Task: estimate the DFT (PBE) result for In₅GaAs₆ in Pm, No. 6 ((010) in-plane biaxial strain of -0.75%).
Answer: cell volume per atom 28.3 A^3/atom

Q: What does r2SCAN meta-GGA give for delta-molybdenum mononitride in P6₃mc, No. 186 ((0001) in-plane biaxial strain of +0.8%)?
A: The unit cell dimension a is 5.795 Å, the c is 5.613 Å, the ρ is 8.949 g/cm^3, the nearest-neighbor distance averaged over all atoms is 2.147 Å, the minimum first-shell coordination distance d_min of Mo is 2.134 Å and the longest Mo–neighbour distance in the first coordination sphere is 2.228 Å.
As measured, unstrained MoN (hexagonal) has a density of 9.2 g/cm³ (298 K). As measured, unstrained MoN (hexagonal, N superlattice, P63mc) has a = 5.725, c = 5.608 Å.

Task: estimate the r2SCAN meta-GGA result for Li₂HN in R3m, No. 160.
Answer: cell volume per atom 8.2 A^3/atom

Task: estimate the DFT (PBEsol) result for trigonal magnesium arsenide.
Answer: calculated smallest direct gap 0.910 eV
In the lab, Mg3As2 (cubic, Ia-3) shows a band gap of 2.6 eV.

Task: estimate the PBE+D3(BJ) result for Al₄TeSe₂S in P3m1, No. 156 ((0001) in-plane biaxial strain of +0.75%).
Answer: unit cell dimension a 3.799 Å, c 16.23 Å, ρ 3.482 g/cm^3, nearest-neighbor distance averaged over all atoms 2.479 Å, minimum first-shell coordination distance d_min of Te 2.610 Å and longest Te–neighbour distance in the first coordination sphere 2.610 Å

Q: What does HSE06@PBE give for SbInSe₂Te in R3m, No. 160 (remark: doubtful: the step to a band edge, which was taken from another method's bands, may not hold here)?
A: The calculated electronic band gap is 0.40 eV.

Task: estimate the PET-OMat-S (machine-learned potential) result for Sn₂PbSeTe₂ in P3m1, No. 156.
Answer: cell volume per atom 32.2 A^3/atom

Task: estimate the PBE+D3(BJ) result for TaNb₂Se₆ in C2/m, No. 12 ((001) in-plane biaxial strain of +3%).
Answer: longest Nb–neighbour distance in the first coordination sphere 2.705 Å and relative change in the (001) interplanar spacing -1.540 %

Q: What does DFT (PBE) give for SnGe₃ in P-6m2, No. 187?
A: The E_form is 0.05 eV/atom.

Q: What does DFT (PBE) give for Hf₃Si₃N₈ in C2, No. 5 (P = 20 GPa)?
A: The calculated smallest direct gap is 1.784 eV.

Q: What does DFT (PBEsol) give for PbSiGe2 in Pm (P1 order with 67% unlike pairs) (remark: doubtful: it includes the strain energy of another functional's geometry)?
A: The E_form is 0.23 eV/atom.

Q: What does TPSS give for iron palladium in P6₃/mmc, No. 194 ((0001) in-plane biaxial strain of +2%)?
A: The magnetic moment per atom is 1.62 μB per atom.
In the lab, unstrained FePd (alloy, Fm-3m) shows a saturation moment per atom of 1.685 μB (magnetic induction).

Q: What does DFT-LDA give for ZnSnGe₂O₄ in I4mm, No. 107?
A: The bulk modulus B is 76 GPa.

Q: What does DFT (PBE) give for AuGaSTe in R3m, No. 160 (remark: doubtful)?
A: The c is 20.64 Å and the average distance from the Ga site to its first coordination shell is 2.288 Å.

Q: What does DFT (PBEsol) give for ZnVAsO₆ in Cm, No. 8?
A: The electron band mass is 2.38 mₑ.

Task: estimate the Tersoff (force field) result for GeSi₃ in Cm, No. 8 (+1% strain applied along the [100] axis).
Answer: strain energy 0.900 meV/atom and uniaxial stress (tension positive) 1.409 GPa

Q: What does DFT (PBEsol) give for MoSiC₂ in P6₃mc, No. 186?
A: The density of states within about 0.2 eV of the Fermi energy is 0.351 states/eV per atom.

Q: What does WC+SOC give for cubic perovskite RbZnF3 in Pm-3m (+1.5% biaxial strain in the (111) plane, other dimensions held) (remark: doubtful)?
A: The hole effective mass (harmonic mean over directions) is 1.169 mₑ.

Q: What does PET-MAD-S 1.6 (machine-learned potential) give for ScTlTe2 in I4/mcm (remark: without LO-TO splitting)?
A: The top zone-centre optical mode is 267 cm^-1.

Q: What does r2SCAN meta-GGA give for Y₂Lu₅GaN₈ in P4/mmm, No. 123?
A: The electron band mass is 0.21 mₑ.

Q: What does DFT (PBE) give for Ag₅NiSn₂ in Pmm2, No. 25 (under +4.5% shear between [001] and [010])?
A: The density of states within about 0.2 eV of the Fermi energy is 0.349 states/eV per atom.

Task: estimate the DFT (PBE) result for TaVSe₅ in Pm, No. 6 (remark: doubtful).
Answer: hole effective mass (harmonic mean over directions) 2.451 mₑ

Q: What does HSE06@PBE give for cadmoselite (cadmium selenide)?
A: The calculated electronic band gap is 1.43 eV.
Experimentally, it has a band gap of 1.8 eV (295 K).

Q: What does DFT (PBE) give for clinoenstatite-type magnesium metagermanate (+4.5% uniaxial deformation along [001], cell otherwise fixed)?
A: The hole effective mass (harmonic mean over directions) is 2.250 mₑ, the strain energy is 14.67 meV/atom and the uniaxial stress (tension positive) is 9.370 GPa.

Q: What does DFT (PBE) give for ScTaVCo in P4mm (on the lattice of ScTaMnCo)?
A: The density of states within about 0.2 eV of the Fermi energy is 1.186 states/eV per atom, the ⟨v_F⟩ is 2.266 10⁵ m/s, the spin polarization around the Fermi energy is -13.19 % and the highest spin moment of any atom is 0.901 μB.

Task: estimate the rev-vdW-DF2 result for PbZnS2 in R-3m (-3% biaxial strain in the (0001) plane).
Answer: relative change in the (0001) interplanar spacing 3.345 %

Q: What does r²SCAN+rVV10 give for Ti2CN in R-3m (at 5 GPa)?
A: The density of states within about 0.2 eV of the Fermi energy is 0.311 states/eV per atom and the ⟨v_F⟩ is 6.384 10⁵ m/s.

Task: estimate the r2SCAN meta-GGA result for Sc₂TaNbO₈ in C2, No. 5.
Answer: electron band mass 2.50 mₑ

Q: What does DFT (PBE) give for germanium dioxide in C222₁, No. 20?
A: The ρ is 3.404 g/cm^3, the nearest-neighbor distance averaged over all atoms is 1.755 Å, the unit cell dimension a is 5.106 Å, the lattice parameter b is 9.146 Å, the c is 8.742 Å and the mean distance between the germanium site and the 4 closest atoms is 1.762 Å.
Experiment gives GeO2 (phase not stated) a density of 4.28 g/cm³.

Task: estimate the mBJ result for Ga₂PAs in Pmn2₁, No. 31 ((001) in-plane biaxial strain of +2%) (remark: doubtful).
Answer: electron band mass 0.34 mₑ

Q: What does DFT (PBEsol) give for CoAl in P-3m1?
A: The cell volume per atom is 12.4 A^3/atom.

Q: What does DFT (PBE) give for Ce₂ZrO₆ in P-3m1, No. 164?
A: The hole effective mass (harmonic mean over directions) is 1.882 mₑ.